First-principles data

In experiments on NaAsS2 (P21/c), the band gap is 2.23 eV.
Q: What does revPBE+D3 give for NaAsS₂ (P2₁/c)?
A: The calculated least direct gap is 1.49 eV.

Q: What does TASK give for CeMoO₄Cl (Pc) (lattice parameters and atomic positions from r2SCAN+U)?
A: The calculated least direct gap is 0.41 eV.

Task: estimate the rev-vdW-DF2 result for CaB₃O₃(OH)₅·4H₂O (P2₁/c) (remark: it relaxed far from the starting structure).
Answer: calculated least direct gap 5.08 eV

Task: estimate the LDA result for Ca2MgSi2O7 (P-421m).
Answer: calculated least direct gap 5.05 eV

Q: What does r²SCAN0 give for RbAuI₃ (C2/m) (at the r2SCAN+rVV10 geometry)?
A: The calculated least direct gap is 1.56 eV.

Task: estimate the HSE06 result for orthorhombic CaZrO3 (Pnma).
Answer: calculated least direct gap 5.68 eV

Q: What does PBE0 give for zircon-type YCrO₄?
A: The calculated least direct gap is 3.11 eV.

Task: estimate the revPBE+D3 result for BaAl₄Se₇ (Pc).
Answer: calculated least direct gap 2.48 eV

As measured, BaSe (Fm-3m) has a smallest direct gap of 3.66 eV (NaCl structure, 2 K, at X).
Q: What does BEEF-vdW give for rock-salt BaSe (Fm3̄m)?
A: The calculated least direct gap is 2.38 eV.

In the lab, Ba3Zr2S7 (P42/mnm) shows a band gap of 1.28 eV (single crystal, 295 K, photoluminescence peak).
Task: estimate the an optimally tuned hybrid with spin-orbit coupling result for Ba3Zr2S7 (P42/mnm) (on the r2SCAN+rVV10 structure).
Answer: calculated least direct gap 1.98 eV

Q: What does HSE06+D3 give for Ag₂PdO₂ (Immm)?
A: The calculated least direct gap is 2.33 eV.

In experiments on BeAl2O4 (Pnma), the band gap is 9.0 eV (approximate value).
Task: estimate the rVV10 result for BeAl2O4 (Pnma).
Answer: calculated least direct gap 5.97 eV

Task: estimate the SCAN result for NbI5 (P-1).
Answer: calculated least direct gap 1.10 eV

Experimentally, CsInCl3 (I4/m) has an optical gap of 3.0 eV (charge-ordered distorted double perovskite, 300 K, optical absorbance).
Q: What does CAM-B3LYP give for CsInCl3 (I4/m) (on the r2SCAN+rVV10 structure)?
A: The calculated least direct gap is 5.33 eV.

In experiments on Tl3PS4 (Pnma), the band gap is 2.2 eV (from P K emission and absorption edges, error 0.3 eV, X-ray emission and absorption).
Q: What does B3LYP give for Tl₃PS₄ (Pnma) (remark: it relaxed far from the starting structure)?
A: The calculated least direct gap is 3.72 eV.

Q: What does r²SCAN0 give for α-Bi₂O₂(SeO₃) (Aem2)?
A: The calculated least direct gap is 5.35 eV.